Computed values

Crystal, Symmetry, Case, Functional, Result, lab value
rhombohedral Ba3OSe4Si, "R3m, no. 160", -, MACE-MPA-0 (machine-learned potential), bulk modulus K 33 GPa, -
fergusonite LaNbO4, -, +1% isotropic strain within the (010) plane, r2SCANh, calculated energy gap 5.13 eV, "unstrained LaNbO4 (monoclinic fergusonite, C2/c): band gap 4.35 eV (powder, UV-vis diffuse reflectance)"